1. CrAu2ScO4 in P-3m1: MACE-MPA-0 (machine-learned potential) (remark: without LO-TO splitting) top zone-centre optical mode 628 cm⁻¹
2. W2S3Se in P-3m1, +2.4% biaxial strain in the (0001) plane: PBE+D3(BJ) (remark: without LO-TO splitting) top zone-centre optical mode 420 cm⁻¹
3. NbTaCs2O6 in P4/mmm: MACE-MPA-0+D3(BJ) (machine-learned potential) (remark: without LO-TO splitting) top zone-centre optical mode 686 cm⁻¹
4. MoCrN2 in P-3m1: DFT-PBE (remark: doubtful; without LO-TO splitting) top zone-centre optical mode 618 cm⁻¹
5. MnSc2Ba2O6 in I4/mmm: PET-OMat-S (machine-learned potential) (remark: without LO-TO splitting) top zone-centre optical mode 726 cm⁻¹
6. SnGe2SiO8 in Pmmm: DFT-PBE (remark: without LO-TO splitting) top zone-centre optical mode 854 cm⁻¹
7. dhcp Al, biaxial ε∥ = +1%, (0001) plane: DFT-PBEsol (remark: without LO-TO splitting) top zone-centre optical mode 331 cm⁻¹
8. HfZrO4 in P-4m2, -1% biaxial strain in the (001) plane: DFT-PBE (remark: without LO-TO splitting) top zone-centre optical mode 662 cm⁻¹
9. CdHg2SeTe2 in P3m1: DFT-PBEsol (remark: without LO-TO splitting) top zone-centre optical mode 165 cm⁻¹
10. K2CrO4 in Cmcm: DFT-PBEsol (remark: without LO-TO splitting) top zone-centre optical mode 950 cm⁻¹
11. fluorite-type In2Pt: DFT-PBE (remark: without LO-TO splitting) top zone-centre optical mode 130 cm⁻¹
12. α-Sn: DFT-PBE (remark: without LO-TO splitting) top zone-centre optical mode 174 cm⁻¹ [measured: Sn (diamond cubic (alpha-Sn), Fd-3m): highest zone-centre phonon 198 cm⁻¹ (film, 300 K, Raman spectroscopy)]